Computed values

## tetragonal Pt4Au [I4/m]
EAM (force field) results
volume per atom: 15.4 Å³/atom

## zinc-blende GaN, at 8 GPa
PET-OMat-S (machine-learned potential) results
volume per atom: 11.3 Å³/atom
expt.: GaN (P63mc) at ambient pressure: volume = 11.52 Å³/atom (diffraction)

## tetragonal BeZn3Te4 [P-4m2]
DFT-r2SCAN results
volume per atom: 27.0 Å³/atom

## monoclinic Ge2Nb2O7 [C2/m]
DFT-PBEsol results
volume per atom: 12.5 Å³/atom

## monoclinic Zn4SbPN6 [Cm]
DFT-HSE06 results
volume per atom: 11.7 Å³/atom

## rhombohedral ordered Cd0.25Zn0.75S0.25Te0.75 [R3m]
DFT-r2SCAN results
volume per atom: 27.7 Å³/atom

## tetragonal TiMo7 [P4/mmm]
DFT-HSE06 results
volume per atom: 15.4 Å³/atom

## trigonal Ni2Ga2Sn [P-3m1], -3% biaxial strain in the (0001) plane
DFT (LDA) results
volume per atom: 14.1 Å³/atom

## monoclinic ordered In0.5Ga0.5Se [C2/c]
MACE-MPA-0 (machine-learned potential) results
volume per atom: 28.3 Å³/atom

## hexagonal NiSi [P63/mmc]
DFT (LDA) results
volume per atom: 12.2 Å³/atom
expt.: NiSi (Pnma): volume = 12.10 Å³/atom (diffraction)

## tetragonal AlBN2 [P-4m2], at 5 GPa
DFT-r2SCAN results
volume per atom: 7.9 Å³/atom

## trigonal VReP2 [P-3m1]
SOGGA results
volume per atom: 13.1 Å³/atom